{"formula": "TiTa2W3", "sg": "P2/m", "case": "(100) in-plane biaxial strain of +1.2%", "xc": "LAK", "density of states within about 0.2 eV of the Fermi level [states/eV per atom]": 0.842}
{"formula": "TiV4Mo", "sg": "F-43m", "case": "-1.6% [001] uniaxial strain", "xc": "CHGNet 0.3.0 (machine-learned potential)", "volume [Å³ per atom]": 14}
{"formula": "Li7TaO6", "sg": "R3", "case": "+1.5% [1-100] uniaxial strain", "xc": "PBEsol", "lattice constant c [Å]": 14.50, "density [g/cm³]": 4.176, "mean distance to the nearest neighbour [Å]": 1.925, "shortest distance from Ta to its first shell of neighbours [Å]": 1.983, "longest distance from Ta to its first shell of neighbours [Å]": 2.036, "mean transverse strain [%]": -0.412}
{"formula": "TaNbC2", "sg": "P4/mmm", "case": "(110) in-plane biaxial strain of -1%", "xc": "PBEsol", "lattice constant a [Å]": 3.138, "lattice constant c [Å]": 4.390, "density [g/cm³]": 11.45, "mean distance to the nearest neighbour [Å]": 2.195, "shortest distance from C to its first shell of neighbours [Å]": 2.195, "longest distance from C to its first shell of neighbours [Å]": 2.234}
{"formula": "tetragonal lead titanate", "case": "under an applied pressure of 4 GPa", "xc": "r²SCAN", "hole mass (harmonic mean over directions) [m_e]": 0.482}
{"formula": "CsCl-type NiGa", "xc": "PBE", "volume [Å³ per atom]": 12, "experiment": "volume = 12.02 Å³/atom (diffraction)"}
{"formula": "AgSnN", "sg": "P63mc", "xc": "PBE", "remark": "doubtful", "density of states within about 0.2 eV of the Fermi level [states/eV per atom]": 0.042}
{"formula": "Sn3SSe5", "sg": "R3", "case": "-0.75% biaxial strain in the (0001) plane", "xc": "PBE+D3", "mean electron mass [electron masses]": 0.33}
{"formula": "MnFe3B4", "sg": "Pm", "xc": "PET-OMat-S (machine-learned potential)", "volume [Å³ per atom]": 8}
{"formula": "FeCo2Te4", "sg": "C2/m", "xc": "PBE", "volume [Å³ per atom]": 20}
{"formula": "Ba2TiMnO6", "sg": "Fm-3m", "xc": "SevenNet-0 (machine-learned potential)", "remark": "not the ground state; without LO-TO splitting", "top optical phonon [cm⁻¹]": 602}
{"formula": "hcp Ru", "sg": "P63/mmc", "xc": "LDA+SOC", "mean Fermi velocity [10⁵ m/s]": 6.847}
{"formula": "WZ aluminum arsenide", "xc": "PET-MAD-S 1.6 (machine-learned potential)", "lowest optical phonon at the zone centre (negative if imaginary) [cm⁻¹]": 77.03}
{"formula": "fluorite calcium fluoride", "case": "under an applied pressure of 2.5 GPa", "xc": "PBEsol", "lattice constant a [Å]": 5.364, "density [g/cm³]": 3.360, "mean distance to the nearest neighbour [Å]": 2.323, "mean distance from the Ca site to its 8 nearest neighbours [Å]": 2.323, "experiment": "CaF2 (Fm-3m) at ambient pressure: a = 5.463 Å; CaF2 (cubic, Fm-3m) at ambient pressure: density = 3.18 g/cm³ (293 K)"}
{"formula": "Y3Pd4", "sg": "R-3", "xc": "PET-OMat-S (machine-learned potential)", "energy of formation [eV per atom]": -0.9, "experiment": "formation enthalpy = -649.6 kJ/mol (powder, direct synthesis calorimetry at 1473 K)"}
{"formula": "aluminum niobate", "sg": "I41/a", "xc": "PBE", "density [g/cm³]": 5.156, "mean distance to the nearest neighbour [Å]": 1.831, "lattice constant a [Å]": 4.786, "lattice constant c [Å]": 10.34, "mean distance from the Al site to its 8 nearest neighbours [Å]": 2.228}
{"formula": "HgZnSeTe", "sg": "R3m", "xc": "PBE+D3(BJ)", "volume [Å³ per atom]": 29}
{"formula": "PtNi3Si4", "sg": "R3", "xc": "PBEsol", "energy of formation [eV per atom]": -0.5}
{"formula": "PbSb2Te4", "sg": "R-3m", "case": "(0001) plane strained biaxially by +4.5%, remaining dimensions unchanged", "xc": "PBEsol0", "calculated band gap [eV]": 1.1}
{"formula": "SnGeO2", "sg": "P4/nmm", "case": "(001) in-plane biaxial strain of -0.75%", "xc": "LDA", "energy relative to the unstrained cell [meV/atom]": 1.198, "mean in-plane stress, positive in tension [GPa]": -1.746}
{"formula": "MgZnSe2", "sg": "P3m1", "case": "-1% [1-100] uniaxial strain", "xc": "MACE-MPA-0 (machine-learned potential)", "volume [Å³ per atom]": 25}
{"formula": "CoNiCu", "sg": "I4mm", "xc": "PBE", "net moment [μB per atom]": 0.8}
{"formula": "corundum-type indium oxide", "xc": "r²SCAN", "shear modulus (Hill average) [GPa]": 68.57, "Young's modulus (Hill average) [GPa]": 182.1, "elastic constant C11 [GPa]": 298.9, "elastic constant C12 [GPa]": 157.6, "elastic constant C13 [GPa]": 119.3, "experiment": "In2O3 (phase not stated): Young's modulus = 160.03 GPa (film, 298 K, crystallised by plasma bombardment at -800 V bias, on glass, 30 nm indentation depth, nanoindentation)"}
{"formula": "MgSn3", "sg": "Cmmm", "xc": "PBE", "remark": "doubtful: the k-mesh, or the interpolation on it, may be too coarse", "density of states within about 0.2 eV of the Fermi level [states/eV per atom]": 0.491, "mean Fermi velocity [10⁵ m/s]": 9.252}
{"formula": "Li9P2N", "sg": "R-3m", "case": "(10-10) in-plane biaxial strain of +3%", "xc": "GW (G0W0 from PBEsol)", "calculated band gap [eV]": 1.7}
{"formula": "Cu2ScGaO4", "sg": "P-3m1", "xc": "SevenNet-l3i5+D3(BJ) (machine-learned potential)", "lowest optical phonon at the zone centre (negative if imaginary) [cm⁻¹]": 49.20}
{"formula": "HfZrSi2O8", "sg": "I-4m2", "case": "(110) in-plane biaxial strain of -4.5%", "xc": "PBEsol", "lattice constant a [Å]": 6.630, "lattice constant c [Å]": 5.704, "density [g/cm³]": 6.042, "mean distance to the nearest neighbour [Å]": 1.696, "shortest distance from O to its first shell of neighbours [Å]": 1.610, "longest distance from O to its first shell of neighbours [Å]": 1.611}
{"formula": "Heusler MnFe2Si", "xc": "PBE", "density of states within about 0.2 eV of the Fermi level [states/eV per atom]": 0.996, "mean Fermi velocity [10⁵ m/s]": 1.323, "spin polarisation near the Fermi level [%]": 98.39, "largest spin moment on one atom [μB]": 2.396}
{"formula": "rocksalt titanium nitride", "case": "(110) in-plane biaxial strain of +2%", "xc": "RPBE", "volume [Å³ per atom]": 10, "experiment": "unstrained TiN (Fm-3m): volume = 9.49 Å³/atom (diffraction)"}
{"formula": "IrCuAl", "sg": "F-43m", "xc": "PET-OMat-S (machine-learned potential)", "shear modulus (Hill average) [GPa]": 3.25, "Young's modulus (Hill average) [GPa]": 9.68, "elastic constant C11 [GPa]": 161.7, "elastic constant C12 [GPa]": 158.2, "elastic constant C44 [GPa]": 4.95, "Poisson's ratio (Hill average)": 0.490}
{"formula": "SnGeCSe", "sg": "R3m", "xc": "rSCAN", "density of states within about 0.2 eV of the Fermi level [states/eV per atom]": 0.409, "mean Fermi velocity [10⁵ m/s]": 6.997}
{"formula": "InAlN2", "sg": "P-4m2", "xc": "PET-MAD-S 1.6 (machine-learned potential)", "bulk modulus [GPa]": 174}